crystal  symmetry  functional  dω/dP of the highest-frequency phonon [cm-1/GPa]  Grüneisen constant of the highest-frequency vibration  lowest mode gamma of vibrations at 50 cm-1 or higher  K0 [GPa]  experimental value
NiB  Cmcm  DFT-r2SCAN  3.5  1.21  1.21  274  -
monoclinic MgO₄Ru  P2/c, No. 13  DFT-r2SCAN  5.2  0.91  -1.45  144  -
hexagonal vanadium digermanide  P6₂22, No. 180  DFT-r2SCAN  3.5  1.76  0.6  143  -
tetragonal NdOSbZn  P4/nmm, No. 129  DFT-r2SCAN  6.0  0.92  0.64  68  -
Cu2SnTe3  Imm2  r²SCAN+rVV10  5.3  1.53  -1.2  55  -
orthorhombic GaS₆Y₃  Cmc2₁, No. 36  DFT-r2SCAN  4.8  0.88  0.3  69  -
tetragonal AlGaMnSe₄  I-4, No. 82  r²SCAN+rVV10  5.8  0.67  -0.2  42  -
hexagonal LaPdTl  P-62m, No. 189  DFT-r2SCAN  3.1  1.90  1.6  79  -
monoclinic C₃Nb₂Ti₂  C2/m, No. 12  DFT-r2SCAN  3.5  1.12  0.59  216  -
orthorhombic IrO₄Ru  Cmmm, No. 65  DFT-r2SCAN  4.9  1.91  -2.7  279  -
CrN  Cmcm  DFT-r2SCAN  3.2  1.25  1.06  261  CrN (Pnma): bulk modulus = 243 GPa (zero-pressure modulus from compression)
Fe2MnAl  I4mm  DFT-r2SCAN  4.5  1.43  1.43  114  -
hexagonal AsPtSr  P6₃/mmc, No. 194  DFT-r2SCAN  4.6  1.64  0.7  75  -
Hg-1223 (Hg-1223)  -  DFT-r2SCAN  5.0  0.71  0.4  92  Ba2Ca2Cu3HgO8 (Hg-1223, P4/mmm): bulk modulus = 92.6 GPa (optimally doped)
trirutile zinc tantalate  -  DFT-r2SCAN  4.5  1.04  -5.8  205  -
zinc blende boron phosphide  F-43m, No. 216  DFT-r2SCAN  4.8  1.00  1.0  169  bulk modulus = 173 GPa
tetragonal Si₃Y  I4/mmm, No. 139  DFT-r2SCAN  3.8  0.87  0.27  92  -
SbF5  C2/c  r²SCAN+rVV10  4.5  0.12  0.0  19  -
DyAgSn  P63mc  DFT-r2SCAN  4.1  1.90  1.4  78  -
orthorhombic GaLaOSe₂  Pca2₁, No. 29  DFT-r2SCAN  5.9  0.67  0.0  56  -
Lu  P63/mmc  DFT-r2SCAN  3.8  1.70  0.7  49  bulk modulus = 47.6 GPa (CRC handbook value)
post-perovskite MgGeO3  Cmcm  DFT-r2SCAN  5.0  1.25  0.6  189  MgGeO3 (ilmenite, R-3): bulk modulus = 195 GPa (diamond-anvil powder XRD)
orthorhombic CGaHf₃  Cmcm, No. 63  DFT-r2SCAN  4.7  1.22  0.9  155  -
orthorhombic B₄Mn₃  Immm, No. 71  DFT-r2SCAN  5.0  1.36  1.04  238  -